Calculated properties

RbKMgH$_4$ (space group No. 107), neutral interstitial K (K$_{\mathrm{i}}$), periodic cell with 63 atoms
functional: PBEsol
calculated widest gap near the Fermi level: 3.028 eV
calculated gap between filled and empty levels: 0.000 eV

double perovskite strontium yttrium tantalate
functional: PBE0
calculated widest gap near the Fermi level: 6.279 eV
calculated gap between filled and empty levels: 6.279 eV
measured: band gap 4.7 eV (powder, diffuse reflectance)

Li2PdBr6 (space group P-31m), neutral H interstitial, 27-atom cell
functional: r2SCAN+D3(BJ)
remark: doubtful
calculated widest gap near the Fermi level: 0.700 eV

CdHgSTe (space group R3m), neutral Te vacancy (next to 3 Cd and 1 Hg), 32-atom cell
functional: HSE06
calculated widest gap near the Fermi level: 0.432 eV
calculated gap between filled and empty levels: 0.432 eV

Ca$_2$AlGeAs (space group No. 2)
functional: GW (G0W0@HSE06)
calculated widest gap near the Fermi level: 0.479 eV
calculated gap between filled and empty levels: 0.479 eV

orthorhombic copper germanate, Bi replacing Ge (Bi$_{\mathrm{Ge}}$), x_Bi = 25%
functional: r2SCAN+rVV10
remark: not the ground state
calculated widest gap near the Fermi level: 0.584 eV
calculated gap between filled and empty levels: 0.000 eV
measured: undoped CuGeO3 (orthorhombic chain germanate, Pmma): band gap 3.5 eV (optical absorption)

magnesium acetylide (MgC$_2$) (space group No. 136), Te replacing Mg (Te$_{\mathrm{Mg}}$), x_Te = 6.25%
functional: HSE06
calculated widest gap near the Fermi level: 1.850 eV
calculated gap between filled and empty levels: 1.850 eV

α-tellurium dioxide, Sc replacing Te (Sc$_{\mathrm{Te}}$), 1/16 substitution
functional: PBEsol
calculated widest gap near the Fermi level: 2.554 eV
calculated gap between filled and empty levels: 0.000 eV
measured: undoped TeO2 (α, P41212): optical gap 3.75 eV